DFT results

Calculations on CoPtGe [F-43m] (using the RhPtGe cell parameters) with r2SCAN meta-GGA yield a mean distance to the nearest neighbour of 2.491 Å and a mean distance from the Co site to its 4 nearest neighbours of 2.491 Å.

With r2SCAN meta-GGA, we obtain for VPt [P2<sub>1</sub>/m] (remark: without LO-TO splitting) a highest zone-center phonon of 256 cm⁻¹.

Calculations on In2S3 [R-3c] (-2% biaxial strain in the (11-20) plane) with HSE06 hybrid DFT yield a calculated band gap of 1.58 eV. Experiment gives unstrained In2S3 (I41/amd) a band gap of 2.12 eV (powder, optical characterisation).

With HSE06 hybrid DFT, we obtain for ZnPd2In [Fm-3m] a volume of 15.9 Å³ per atom.

With HSE06 hybrid DFT, we obtain for MgYNO [P4/mmm] a calculated smallest direct gap of 2.219 eV.

Calculations on GaSb<sub>4</sub>P<sub>2</sub>As<sub>3</sub> [Imm2] with r2SCAN+rVV10 yield a density of states within about 0.2 eV of the Fermi level of 0.310 states/eV per atom.

Calculations on In<sub>2</sub>AlAsSb<sub>2</sub> [P3m1] ((0001)-plane biaxial strain: +2%, cell clamped out of plane) with r2SCAN meta-GGA yield a lowest optical phonon at the zone centre (negative if imaginary) of 26.39 cm⁻¹.

With MS-B86bl, we obtain for V<sub>2</sub>Rh<sub>3</sub> [Immm] (under an applied pressure of 16 GPa) a volume of 12.8 Å³ per atom.

Calculations on Li<sub>2</sub>GaBSe<sub>4</sub> [I-4] (using the Li<sub>2</sub>GaBS<sub>4</sub> cell parameters) with GGA-PBEsol yield a static dielectric constant of 8.3.

Calculations on TaNi5 [F-43m] (-1.2% uniaxial strain along [111]) with EAM (force field) yield an energy relative to the unstrained cell of 1.019 meV/atom and a uniaxial stress, positive in tension of -2.303 GPa.

With DFT-LDA, we obtain for VGa [Cmcm] a density of states within about 0.2 eV of the Fermi level of 0.584 states/eV per atom and a mean Fermi velocity of 2.966 10⁵ m/s.

With r2SCAN meta-GGA, we obtain for B8 MgO a mean lattice thermal conductivity at 300 K of 18.66 W/(m K), a lattice thermal conductivity across the c axis at 300 K of 18.54 W/(m K), a lattice thermal conductivity along the c axis at 300 K of 18.91 W/(m K) and a mean lattice thermal conductivity at 300 K with a single isotope of each element of 19.30 W/(m K). In experiments on MgO (Fm-3m), the thermal conductivity is 42 W/(m K) (ceramic, 293 K, commercial material), the thermal conductivity is 36 W/(m K) (approximate value) and the thermal conductivity is 53 W/(m K) (300 K, time-domain thermoreflectance).

With PET-OMat-S (machine-learned potential), we obtain for NbWB<sub>2</sub> [Pmc2<sub>1</sub>] a formation energy of -0.57 eV per atom.

Calculations on Cd<sub>2</sub>Sn<sub>2</sub>As<sub>2</sub>BiSb [C2] with rev-vdW-DF2 yield a calculated band gap of 0.00 eV.

With r2SCAN meta-GGA, we obtain for La<sub>2</sub>YAlN [P4/mmm] a bulk modulus of 76 GPa.

Calculations on K2AcYSe4 [P2/m] with MACE-MPA-0 (machine-learned potential) yield a formation energy of -1.79 eV per atom.